DFT results

Calculations on a free-standing 2D crystal of ordered In₀.₅Al₀.₃₇₅Ga₀.₁₂₅Se₀.₅Te₀.₅ with PBE yield a calculated Eg of 0.42 eV.
Calculations on the (010) surface of In3PSb2 (Imm2) (6.7 Å film) with PET-MAD-S 1.6+D3(BJ) (machine-learned potential) yield a surface energy γ of 0.62 J/m2.
With LDA, we obtain for a substitutional carbon impurity at the nitrogen site (site 1 of 2) in orthorhombic InSc₂N₃ (#71) (site fraction 1/15) (remark: doubtful: it includes the strain energy of another functional's geometry) a substitutional energy of 4.32 eV.
Experiment gives WO3 (phase not stated) a Debye temperature of 380 K (1 to 55 K, calorimetric, heat capacity). Calculations on hexagonal WO₃ (#191) with PBE yield a C44 of 59.96 GPa, a ν (Hill average) of 0.236, a polycrystalline longitudinal sound velocity of 7.226 km s⁻¹, an isotropic aggregate VS of 4.247 km s⁻¹ and an elastic-constant Debye temperature TD of 564.6 K.
With r²SCAN, we obtain for trigonal MoP (#156) a N(E) within ~0.4 eV of EF of 0.374 states/eV per atom.
With r²SCAN, we obtain for tetragonal Cu₂Ni₂N (#123) (remark: doubtful) a N(E) within ~0.4 eV of EF of 0.474 states/eV per atom and a spin polarisation near the Fermi level of -48.05 %.
Calculations on the (110) surface of RuNiCu (I4mm) (7.3 Å film) with r²SCAN (remark: doubtful) yield a work function φ of 4.76 eV.
With LDA, we obtain for the monoclinic ordered Ge₀.₅Si₀.₅P(010) surface (#8) (t_film = 6.9 Å) an ionization potential (IP) of 5.08 eV.
With PBE+D3(BJ), we obtain for a substitutional bromine impurity at the sulfur site in rhombohedral Sb₂STe₂ (#160) (site fraction 1/7) a unit cell dimension a of 4.201 angstrom, a lattice parameter c of 28.48 angstrom, a ⟨dNN⟩ (dopant site, 3-fold coordination) of 3.071 angstrom and a ΔV/V (per-atom volumes) of 2.034 %.
Calculations on a substitutional niobium impurity at the tantalum site in M'-TaYO₄ (site fraction 1/4) with PBEsol yield a substitutional energy of 0.44 eV.
Calculations on the orthorhombic PdPtSi₂(010) surface (#26) (t_film = 6.0 Å) with PBEsol yield a surface energy γ of 2.20 J/m2.
Calculations on monoclinic BiSb₃Se₅S (#6) with LDA (remark: doubtful: the gap is so narrow that the bands may be inverted) yield an electron effective mass m* of 0.35 m0.
As measured, CuAl (η, C2/m) has a density of 5.31 g/cm³. Calculations on monoclinic CuAl (#12) with PBE yield a unit cell dimension a of 8.809 angstrom, a cell length b of 2.962 angstrom, a lattice parameter c of 4.336 angstrom, a mass density of 5.460 g/cc, a mean NN distance of 2.570 angstrom and a β angle of the conventional unit cell of 103.2 °.
Calculations on cubic ordered K₀.₇₅Rb₀.₂₅H (#221) with PBE yield a B0 of 14 GPa.
Measurements on InSb (F-43m) find a formation enthalpy of -0.158 eV/atom (cubic, 298 K). Calculations on zinc-blende InSb (#216) with TPSS (remark: doubtful: it includes the strain energy of another functional's geometry) yield an E_form of -0.07 eV/atom.
With PW91, we obtain for tetragonal TeSe (#123) (remark: doubtful: it includes the strain energy of another functional's geometry) an E_form of 0.12 eV/atom.
Calculations on W2MoO9 (P-3m1) with optB88-vdW yield an E_form of -2.29 eV/atom.
With PBEsol, we obtain for the monoclinic MoW₂Ta₂(010) surface (#8) (t_film = 9.0 Å) a N(E) within ~0.2 eV of EF of 0.758 states/eV per atom.
Calculations on orthorhombic InTi (#74) with WC yield a N(E) within ~0.4 eV of EF of 0.852 states/eV per atom.
With WC, we obtain for the (110) surface of HfReS2Te2 (Imm2) (5.3 Å film) an electron affinity of 4.58 eV.
Measurements on Zn0.5Cd0.5S0.5Se0.5 (wurtzite, P63mc) find a band gap of 2.45 eV (film, 300 K, optical transmission). With PBE+D3(BJ)+U, we obtain for orthorhombic ordered Zn₀.₅Cd₀.₅S₀.₅Se₀.₅ (#24) a calculated Eg of 1.21 eV.
With vdW-DF-C09, we obtain for N substituting for O (4-fold site) in Ba2ZrPbO6 (I4/m) (8.33% N) (remark: doubtful) a calculated largest energy gap near the Fermi level of 0.792 eV.
Calculations on the zinc-blende CdTe(110) surface (t_film = 9.4 Å) with RPBE+D3 (remark: doubtful: it includes the strain energy of another functional's geometry) yield a surface energy γ of 0.34 J/m2.
Measurements on GeO2 (P3221) find a formation enthalpy of -551 kJ/mol (hexagonal, 298 K). With PBEsol, we obtain for α-quartz GeO₂ an E_form of -1.68 eV/atom.